Simulation summary

Within LDA, Al1 B2 N3 in C2/m, #12 (0.5 GPa) is found to have a volume per atom of 10 Å³/atom.

Experiment gives unstrained Hg1 S1 (F-43m) a volume of 25.05 Å³/atom (diffraction). Within WC, Hg1 S1 in P6_3mc, #186 ((0001) biaxial strain, ε = +2.25%) is found to have a volume per atom of 27 Å³/atom.

Within GGA-PBE, an atomically thin sheet of Br1 Cd1 I1 (ε_biax = +0.8% in plane) (remark: doubtful) is found to have an ionization potential (IP) of 6.7 eV.

Within HSE03, O7 Pb3 Ti2 in I4/mmm, #139 (at the lattice parameters of Pb3Zr2O7) is found to have a calculated electronic band gap of 2.9 eV.

Within GGA-PBEsol, Hf2 N3 Ti1 in P-3m1, #164 ((0001) biaxial strain, ε = -1.5%) is found to have a lattice constant a of 3.082 Å, a unit-cell edge length c of 7.688 Å, a density of 11.73 g/cc, a ⟨dNN⟩ of 2.179 Å, a shortest Hf nearest-neighbour distance of 2.205 Å and a longest Hf bond length in the first coordination shell of 2.229 Å.

Ti3Co3Ge2Si in P-6 was studied in GGA-PBEsol, where its heat of formation equals -0.7 eV per atom.

Within GGA-PBE, ordered Ge1.5Si1.5N4 in Cc, #9 ((010) biaxial strain, ε = +1%) is found to have a lattice constant a of 8.166 Å, a unit cell dimension b of 13.84 Å, a unit-cell edge length c of 5.876 Å, a density of 4.143 g/cc, a ⟨dNN⟩ of 1.786 Å and a shortest Ge nearest-neighbour distance of 1.823 Å.

Within PBE+D3(BJ), Mo1 Se1 Te1 in R3m, #160 is found to have an electron band mass of 0.49 m_e.

An atomically thin sheet of S2 Zr1 (ε_biax = -1.5% in plane) was studied in GGA-PBEsol, where its electron affinity χ equals 5.9 eV.

Within PBE+D3(BJ), W4Se7Te in Cm (remark: doubtful: the k-points may have missed a band edge, or a crossing of bands) is found to have an electron band mass of 0.44 m_e.

Within rev-vdW-DF2, Mo1 S4 Ti1 in P-6m2, #187 is found to have a lattice constant a of 3.239 Å, a unit-cell edge length c of 12.12 Å, a density of 4.105 g/cc, a ⟨dNN⟩ of 2.420 Å, a shortest S nearest-neighbour distance of 2.415 Å and a longest S bond length in the first coordination shell of 2.424 Å.

Within rev-vdW-DF2, Cr2 I1 P1 in P3m1, #156 is found to have a heat of formation of 0.1 eV per atom.

Si2N2O in Cmc21 (-1.5% biaxial strain in the (001) plane) was studied in HSE06@PBE, where its calculated smallest direct gap equals 6.749 eV.

As5 Ga3 Sb2 in Cm, #8 was studied in GGA-PBE (remark: doubtful: the cells may differ in a second way, such as a distortion that only some of them made, so their differences needn't come from the stated change), where its volume per atom equals 26 Å³/atom.

Within GGA-PBE, Cs2Sn4Cl5Br5 in Cm (+1.2% uniaxial strain along [100]) is found to have a longest Cs bond length in the first coordination shell of 3.947 Å and a mean transverse strain ε_trans of -0.184 %.

Within GGA-PBEsol, PtZnGe2 in Pnnm is found to have a density of 9.917 g/cc, a ⟨dNN⟩ of 2.554 Å, a lattice constant a of 5.046 Å, a unit cell dimension b of 6.501 Å, a unit-cell edge length c of 4.142 Å and a mean Zn-site bond distance (CN = 8) of 2.585 Å.

Within GGA-PBEsol, Sn in Imma (-4.5% biaxial strain in the (001) plane) is found to have a DOS within ~0.2 eV of EF of 0.423 states/eV per atom, an average Fermi velocity of 12.91 10⁵ m/s and an avg. in-plane stress (+ = tension) of -5.524 GPa.

ordered Hf0.5Zr0.25Ti0.25O2 in P2, #3 (uniaxial strain ∥ [001]: +0.8%) was studied in GGA-PBE (remark: doubtful), where its hole conductivity effective mass (directional harmonic mean) equals 3.049 m_e.

Within r²SCAN, TaNb3C4 in C2/m is found to have a mean C-site bond distance (CN = 6) of 2.239 Å.

Within r²SCAN, CrNbO4 in I-4m2 (+1% biaxial strain in the (110) plane, other dimensions held) is found to have a net magnetization of 0.5 μ_B/atom.

Within rigid-ion Morse (force field), Ba1 Ge3 O9 Sn1 in P-6c2, #188 ((10-10) biaxial strain, ε = +3.6%) is found to have an elastic strain energy of 22.98 meV per atom and an avg. in-plane stress (+ = tension) of 6.193 GPa.

O6 Si2 Zr1 in C2, #5 (uniaxial strain ∥ [100]: +2%) was studied in GGA-PBE, where its volume per atom equals 16 Å³/atom.

Within PET-OMat-S (machine-learned potential), Ti4Co7Ge3Si3 in R3m (-3% biaxial strain in the (0001) plane) is found to have a volume per atom of 12 Å³/atom.

Within r²SCAN, ordered InAs0.5Sb0.5 in Cm, #8 is found to have a DOS within ~0.2 eV of EF of 0.396 states/eV per atom.